First-principles data

Formula; Symmetry; experimental value; Functional; Remark; Result
Li2Mg2Mn3As4; I-42m, #121; -; HSE06 hybrid DFT; -; calculated bandgap 1.77 eV
CsRh2As2; I4/mmm, #139; -; r²SCAN+rVV10; -; "density 6.92 g cm⁻³; E_compound − E_competing phases -138 meV atom⁻¹; crystal binding energy relative to isolated atoms 4.43 eV/atom; total DOS at the Fermi energy 0.28 per eV per atom"
Rb2PdS3; C2/c; -; optB86b-vdW; -; magnetization M 0.00 μB per atom
Re3OsN; P63mc, #186; -; r2SCAN meta-GGA; -; "shear modulus μ 236 GPa; E-modulus 594 GPa"
Ra2CaCl6; Fm-3m, #225; -; HSE06 hybrid DFT; -; calculated Eg^dir 5.61 eV
AcThPSe3; P21/m, #11; -; r²SCAN+rVV10; -; magnetization M 0.00 μB per atom
ScPtIn; P-62m, #189; -; r2SCAN meta-GGA; -; formation enthalpy -1.03 eV/atom
Ho4Sc2O9; C2/m; -; r2SCAN meta-GGA; 4f moments left out; magnetization M 0.00 μB per atom
HoCrB4; Cmmm, #65; -; DFT (PBE); 4f moments left out; "maximum on-site magnetic moment 0.93 Bohr magnetons; magnetic polarization J 0.00 T; unsigned degree of spin polarisation at EF 0.0 %; energy change from FM to the most stable non-FM ordering -44 meV per magnetic atom"
Sr2GaOsO6; Cmmm, #65; -; r2SCAN meta-GGA; -; magnetization M 0.00 μB per atom
EuB2O3F2; P63cm, #185; -; r²SCAN+rVV10; the magnetic order is undecided; "maximum on-site magnetic moment 6.81 Bohr magnetons; magnetic polarization J 1.05 T; energy change from FM to the most stable non-FM ordering 0.0 meV per magnetic atom"
CsAsF6; F-43m; -; HSE06 hybrid DFT; -; calculated bandgap 8.55 eV
CaPm2Al2O7; I4/mmm, #139; -; r2SCAN meta-GGA; -; formation enthalpy -3.53 eV/atom
Sr2MgO2Cl2; C2/m, #12; -; HSE06 hybrid DFT; -; calculated bandgap 5.21 eV
TlGdBr6; F222, #22; -; r²SCAN+rVV10; -; formation enthalpy -1.27 eV/atom
PtIn2; Fm-3m, #225; volume = 21.37 Å³/atom (diffraction); DFT (PBE); -; volume per atom 22.6 Å³/atom